DFT results

* GeSi5 [Imm2], neutral silicon monovacancy (next to 2 Ge and 2 Si), 30-atom cell, Si-rich: rev-vdW-DF2 (remark: doubtful: it includes the strain energy of another functional's geometry) E_form 2.89 eV
* β-Si3N4 [P63/m], (0001) surface, 7.3 Å film: DFT-HSE06 ionisation energy 6.62 eV
* Mg4AlSb [R-3m], neutral Mg vacancy (10-fold site), 24-atom cell: DFT-PBE (remark: doubtful) density of states within about 0.4 eV of the Fermi energy 0.264 states/eV per atom
* 15R-SiC [R3m], nitrogen replacing carbon (site 2 of 5), 1 in 20: DFT-PBEsol (remark: doubtful: it includes the strain energy of another functional's geometry) ΔE_sub -0.69 eV
* BiSbTe3 [C2/m], sheet, 2 layers: vdW-DF-cx calculated E_g 0.43 eV
* GeSi3C3Sn [P3m1], neutral carbon monovacancy (next to 1 Si), 32-atom cell, from the pure elements: DFT-PBE E_form -1.18 eV
* ordered Hf0.5Ti0.5Si2 [F222], neutral silicon monovacancy (14-fold site), 36-atom cell, from the pure elements: DFT-PBEsol E_form 2.61 eV
* IrV, (110)-cut slab, about 8 Å thick, with Pt for the outermost Ir: DFT-PBEsol calculated E_g 0.00 eV
* zinc-blende AlP [F-43m], neutral Cu interstitial, 54-atom cell, P-rich: DFT-PBE (remark: doubtful: it includes the strain energy of another functional's geometry) E_form 1.68 eV
* (11-20) ordered ZnSe0.5S0.5 surface [P3m1], 7.8 Å film: PBE0+D3(BJ)-ATM ionisation energy 6.97 eV
* alpha-CaAlF5 [C2/c], neutral O interstitial, 28-atom cell, from the pure elements: optB88-vdW (remark: doubtful: it includes the strain energy of another functional's geometry) E_form 2.28 eV
* MnFe2O4 [Fd-3m]: MACE-MPA-0 (machine-learned potential) volume per atom 11.8 Å3/atom; vs measured: volume 10.96 Å³/atom (diffraction)
* Ce3ZrO8 [Pm-3m]: MACE-MPA-0 (machine-learned potential) Hill shear modulus 64.40 GPa, Hill Young's modulus E_H 173.4 GPa, frequency of the highest optical mode at Γ in the computed cell 577.8 cm^-1, Poisson's ratio (Voigt–Reuss–Hill average) 0.347, polycrystalline longitudinal sound velocity 6.351 km s⁻¹, aggregate shear-wave velocity V_S 3.077 km s⁻¹
* ordered Ge1.5Si1.5N4 [C2], antimony replacing germanium (site 1 of 2), 1 in 6: DFT-PBEsol (remark: doubtful: the k-mesh, or the interpolation on it, may be too coarse) net spin magnetisation per cell 0.921 Bohr magnetons
* (10-10) MgScPtSi surface [P63mc], 7.5 Å film: DFT-PBEsol mean nearest-neighbor separation 2.567 Å, slab thickness between the outermost nuclei 6.355 Å, minimum atomic pair distance r_min 2.347 Å
* Al3P2As [P3m1], neutral copper at an interstitial site, 24-atom cell: DFT-PBE maximum host-atom displacement 0.052 Å
* Ti2ZnSi [Pmmm]: DFT-PBEsol density of states within about 0.4 eV of the Fermi energy 0.759 states/eV per atom
* B1 KI: SevenNet-0 (machine-learned potential) volume per atom 46.7 Å3/atom; vs measured: volume 43.78 Å³/atom (diffraction)
* ordered Al0.5Ga0.5P [P-4m2]: DFT-PBE frequency of the highest optical mode at Γ in the computed cell 423.8 cm^-1, enthalpy of mixing ΔH_mix from the F-43m end members AlP and GaP 2.082 meV atom⁻¹
* calcite-type InBO3: MACE-MPA-0 (machine-learned potential) volume per atom 10.9 Å3/atom; vs measured: volume 10.36 Å³/atom (296 K, diffraction)
* GeSi2C2Sn [I-4m2], neutral Ge-on-Si antisite, 30-atom cell: DFT-r2SCAN maximum host-atom displacement 0.094 Å
* ordered InSe0.5S0.5 [R3m]: PET-MAD-S 1.6+D3(BJ) (machine-learned potential) volume per atom 27.7 Å3/atom
* ordered GaSe0.5S0.5 [R3m], two-dimensional crystal, 3 layers: r²SCAN+D3(BJ) (remark: doubtful) CBM depth below vacuum 3.68 eV
* (100) ordered SnS0.5Se0.5 surface [Pmn21], 6.2 Å film: DFT-HSE06 calculated smallest direct gap 1.389 eV
* ScInN2 [R-3m], (11-20) surface, 11.5 Å film: DFT-HSE06 CBM depth below vacuum 3.24 eV
* GeTe, (100)-cut slab, about 12 Å thick: DFT-HSE06 calculated E_g 0.69 eV
* (010) ordered NbAs0.5P0.5 surface [Cm], 6.8 Å film: DFT (LDA) (remark: doubtful: it includes the strain energy of another functional's geometry) specific surface energy 2.79 J/m^2
* ordered Ga0.375Al0.625As0.5Sb0.5 [P3m1]: PET-OMat-S (machine-learned potential) incompressibility 52 GPa
* IrO2 [P42/mnm], Cr substituting for Ir, 1 in 8: DFT-PBE (remark: doubtful: it includes the strain energy of another functional's geometry) ΔE_sub -3.48 eV
* LuF3 [P-3m1], Ba substituting for Lu, 1 in 9: optB88-vdW (remark: doubtful: a missing or small moment may come from starting with too little spin, or none) net spin magnetisation per cell 0.000 Bohr magnetons, largest single-site spin moment (m_max) 0.000 Bohr magnetons
* (001) rock-salt YbTe surface, 6.2 Å film: DFT-r2SCAN (remark: doubtful) mean nearest-neighbor separation 3.103 Å, minimum atomic pair distance r_min 3.103 Å
* (100) ordered ZnS0.4Se0.4Te0.2 surface [Imm2], 8.0 Å film: DFT-PBE ionisation energy 5.13 eV